First-principles data

Calculations on a two-dimensional (2D) nanosheet of BiTeCl (space group P6₃mc) (3 layers thick) with PW91 (remark: doubtful) yield an ionization potential (IP) of 6.91 eV.
Calculations on a two-dimensional (2D) nanosheet of rhombohedral Bi₂Te₃ (space group R3̄m) (layer number N = 1) with PBEsol+D3(BJ) yield an ionization potential (IP) of 5.42 eV. In the lab, Bi2Te3 (R-3m) shows an ionisation energy of 5.3 eV (photoemission threshold).
With DFT (LDA), we obtain for the (100) face of AlIn₂As₂Sb (space group Imm2) (t_film = 4.4 Å) an ionization potential (IP) of 5.25 eV.
With DFT-PBE, we obtain for a (110)-cut slab of ordered Mg₀.₅Zn₀.₅O (≈8-Å-thick layer, film plane {100} in the underlying cubic frame) an ionization potential (IP) of 4.48 eV.
With HSE03, we obtain for the (112̄0) face of AlInAsSb (space group R3m) (t_film = 6.6 Å) an ionization potential (IP) of 5.25 eV.
Calculations on a sheet of ε-InSe (space group P-6m2) (2 layers) with PBE+D3(BJ) yield an ionization potential (IP) of 5.64 eV.
With HSE06@PBE, we obtain for a sheet of Bi2Sb2Se3Te3 (space group Cm) (1 layer) (remark: doubtful) an ionization potential (IP) of 5.79 eV.
With DFT-PBEsol, we obtain for a neutral selenium vacancy defect (Vac_Se) (site 2 of 4) in a sheet of BiSb₃Se₄Te₂ (20 atoms per supercell) an ionization potential (IP) of 4.92 eV.
With DFT-PBEsol, we obtain for a sheet of alpha-SnSe (space group Pnma) (1 layer) an ionization potential (IP) of 4.46 eV. In the lab, SnSe (orthorhombic (GeS-type, Pnma)) shows an ionisation energy of 4.92 eV ((100) face, XPS secondary cut-off).
With rSCAN, we obtain for the (001) face of cristobalite-type GeO₂ (space group P4₁2₁2) (t_film = 12.6 Å) an ionization potential (IP) of 8.40 eV.
Calculations on a two-dimensional (2D) nanosheet of ordered W₀.₅Mo₀.₅Se₂ (space group Pmma) (4 layers thick) with DFT (LDA) yield an ionization potential (IP) of 5.14 eV.
With DFT-PBE, we obtain for the (11-20) surface of Ga2NAs (space group P3m1) (5.4 Å film) an ionization potential (IP) of 4.98 eV.
Calculations on a two-dimensional (2D) nanosheet of WSSe (space group C2/m) (layer number N = 1) with HSE06@PBE yield an ionization potential (IP) of 5.52 eV.
Calculations on the (112̄0) face of MgCdSSe (space group P3m1) (t_film = 8.3 Å) with HSE06@PBE yield an ionization potential (IP) of 6.92 eV.
With PBE+D3(BJ), we obtain for a two-dimensional (2D) nanosheet of ordered Hf₀.₅Zr₀.₅S₂ (space group C2/m) (layer number N = 1) an ionization potential (IP) of 6.37 eV.
With PBE+D3, we obtain for a sheet of Ga2TeSe (space group R3m) (2 layers) (remark: doubtful) an ionization potential (IP) of 5.47 eV.